formula; space group; system; method; result; lab value
rhombohedral dicalcium nitride; R3̄m; -; PET-OMAD-S (machine-learned potential); volume 24.8 A^3/atom; volume 24.02 Å³/atom (298 K, diffraction)
orthorhombic Co₃Pd(100); Imm2; 5.1 Å thick film; LDA; "D(E) averaged from about 0.2 eV below to about 0.2 eV above EF 1.316 states/eV per atom; spin polarisation in the vicinity of the Fermi level -75.79 %; highest spin magnetic moment among all atomic sites 1.913 μ_B"; -